DFT results

* NaAlSiO4 (Pc): r2SCAN+rVV10 volume 13.1 Å³/atom [observed: NaAlSiO4 (P32): volume = 13.44 Å³/atom (300 K, diffraction)]
* MgZn(OH)4 (P-3m1): HSE06+D3 volume 7.8 Å³/atom
* Ra2Mo3As3 (P-6m2): r2SCAN+rVV10 volume 25.1 Å³/atom
* CaSn2F6 (Pnnm): r²SCAN volume 18.8 Å³/atom [observed: CaSn2F6 (P-1): volume = 16.73 Å³/atom (diffraction)]
* pirquitasite (silver zinc tin sulfide) (I-4): r2SCAN+rVV10 volume 22.6 Å³/atom
* ScZrCd2 (Pm-3m): r²SCAN volume 21.6 Å³/atom
* NaBe2(BO3)F2 (sodium beryllium fluoroborate) (P21): r²SCAN volume 10.1 Å³/atom [observed: NaBe2(BO3)F2 (C2): volume = 10.66 Å³/atom (diffraction)]
* Ni2AlGe2 (P-3m1): r²SCAN volume 13.8 Å³/atom
* Hg2As2O7 (C2/c): r²SCAN volume 14.4 Å³/atom
* AcPaC2 (R-3m): r²SCAN volume 19.3 Å³/atom
* NaFe2Al6Si3 (P6/mmm): r²SCAN volume 16.0 Å³/atom
* Sc3C2Cl (P-3m1): r²SCAN volume 15.0 Å³/atom
* LiMgIn2 (P4/mmm): r²SCAN volume 21.4 Å³/atom
* MgPtI6 (P312): optB86b-vdW volume 36.3 Å³/atom
* ThOsP (P4/nmm): r²SCAN volume 19.9 Å³/atom
* SrZnNF (P2/c): r²SCAN volume 18.1 Å³/atom
* SrV2O6 (strontium metavanadate) (C2/m): GGA-PBEsol volume 16.3 Å³/atom [observed: SrV2O6 (Pnma): volume = 12.49 Å³/atom (diffraction)]
* Cs2VOCl5 (I4mm): r²SCAN volume 29.4 Å³/atom
* PoO(OH)F (P212121): r2SCAN+rVV10 volume 11.4 Å³/atom
* Ag7Sn (Fm-3m): r²SCAN volume 18.0 Å³/atom
* Hg2SiF6 (P212121): r2SCAN+rVV10 volume 14.2 Å³/atom
* LiGaAl (Cmmm): GGA-PBEsol volume 15.6 Å³/atom
* Hf2S3 (C2/m): r²SCAN volume 19.8 Å³/atom
* NaLi(NO3)2 (R-3): r²SCAN volume 10.7 Å³/atom